crystal & symmetry & case & theory & remark & highest-frequency Γ mode without LO–TO splitting [cm^-1] & experiment \\
\hline
alpha-germanium monotelluride & - & at 3 GPa & r²SCAN & without LO-TO splitting & 144 & GeTe (rhombohedral ferroelectric, R3m) at ambient pressure: highest zone-centre phonon = 127 cm⁻¹ (Raman scattering) \\
BiSb3SeTe5 & Imm2 & - & PET-OMAD-S (machine-learned potential) & without LO-TO splitting & 147 & - \\
B11 ZrAg & P4/nmm & - & GGA-PBEsol & without LO-TO splitting & 213 & - \\
rutile titania & - & (001) plane strained biaxially by -0.5% & r²SCAN & without LO-TO splitting & 821 & unstrained TiO2 (rutile, P42/mnm): highest zone-centre phonon = 826 cm⁻¹ (B2g, highest Raman-active mode) \\